- CaGe4O9 (C2): r2SCAN calculated E_gap 3.9 eV
- Al5Se8, slab cut parallel to the (001) plane, approximately 10 Å thick, with S on the outermost Se sites: HSE06 electron work function 5.8 eV
- FeZn (P4/mmm), (110) surface, 7.1 Å film: HSE06 calculated E_gap 0.0 eV
- KRhTe2(11-20) slab (R3m), 10.2 Å thick film: r2SCAN ionization energy 3.7 eV
- Na2O4U (Pbam): HISS+SOC calculated Eg (direct) 4.648 eV
- Al2CuLiSe4 (I-42m), Cd substituting for Al (CdAl), 1 of 8 replaced: r2SCAN substitution energy 1.6 eV
- Hf3Ti2Se10 (P-3m1), neutral Hf vacancy (site 1 of 2), 45-atom cell: rVV10 near-Fermi-level density of states (DOS, window half-width ≈ 0.4 eV) 0.430 states/eV per atom
- AgAuZr2 (I4/mmm), Pt substituting for Au (PtAu), 1 of 8 replaced: r²SCAN+D3(BJ)+SOC substitution energy -0.7 eV
- thortveitite-type O7Si2Y2: MACE-MPA-0 (machine-learned potential) Voigt–Reuss–Hill shear modulus 57.62 GPa, polycrystalline Young's modulus (Hill) 151.0 GPa, Voigt-Reuss-Hill Poisson ratio ν_VRH 0.310, longitudinal sound speed in the polycrystalline material 7.348 km/s, polycrystalline shear wave velocity 3.853 km/s, θD from elastic constants 539.4 K [expt.: shear modulus = 65 GPa, Young's modulus = 188 GPa (beta (type C), ceramic, 300 K, nanoindentation), Poisson's ratio = 0.32]
- Ag3AuCd2O8 (P-1): MACE-MPA-0 (machine-learned potential) average volume per atom 13 Å³ per atom
- ordered Pb2CdSe2.5Te0.5 (P-3m1), neutral Pb-on-Se antisite defect (PbSe) (site 1 of 3), cell size N_atoms = 36: HSE06 calculated largest gap near EF 0.218 eV, calculated ε(lowest unoccupied) − ε(highest occupied) 0.084 eV, cell spin magnetic moment 0.000 Bohr magnetons, largest local spin magnetic moment μ_spin 0.000 Bohr magnetons
- ordered USi0.5Ge0.5O4 (I-4): HISS total magnetic moment per atom 0.3 μB/atom
- Hf2InN (P63/mmc), W substituting for Hf (WHf), 1 of 16 replaced: vdW-DF2 near-Fermi-level density of states (DOS, window half-width ≈ 0.4 eV) 0.377 states/eV per atom
- BiNiTe (P3m1), In substituting for Bi (InBi), 1 of 9 replaced: r²SCAN+SOC near-Fermi-level density of states (DOS, window half-width ≈ 0.4 eV) 0.450 states/eV per atom
- NaGaO2 (I-42d): HSE06 calculated Eg (direct) 4.534 eV
- CrRu4Ti3(110) slab (P4/mmm), 4.3 Å thick film: r2SCAN (remark: doubtful) E_surf 2.5 J/m²
- Y2CoNiO6 (R-3), neutral Co vacancy, 40-atom cell, from the pure elements: PBEsol (remark: doubtful) ΔEf 2.1 eV
- C2N5V2Zr5 (P1), neutral missing N atom (Va_N) (site 2 of 5), 28-atom supercell, elemental reference states: LDA (remark: doubtful: it includes the strain energy of another functional's geometry) ΔEf 3.1 eV
- FNSr2(001) slab (Fd-3m), 7.9 Å thick film: PBEsol conduction band minimum below the vacuum level 1.6 eV
- CFO3Tl3 (P63/m): r2SCAN a 7.516 Å, lattice parameter c 6.011 Å
- CrN7Ti4Zr2 (I4/mmm): PBEsol (remark: not the ground state) elastic stiffness c33 568.6 GPa, elastic stiffness c44 130.4 GPa, largest local spin magnetic moment μ_spin 2.070 Bohr magnetons, Voigt-Reuss-Hill Poisson ratio ν_VRH 0.241
- GdInIr (P31m), Pd substituting for Ir (PdIr) (next to 6 Gd and 3 In), 1 of 9 replaced: HSE06 (remark: doubtful: it includes the strain energy of another functional's geometry) substitution energy -0.6 eV
- Ag2CuS4Sb (I-42m), I substituting for S (IS), 1 of 16 replaced: LDA near-Fermi-level density of states (DOS, window half-width ≈ 0.4 eV) 0.348 states/eV per atom
- MoSi2-type AlAu2(101) slab (I4/mmm), 9.3 Å thick film: HSE06 electron work function 4.6 eV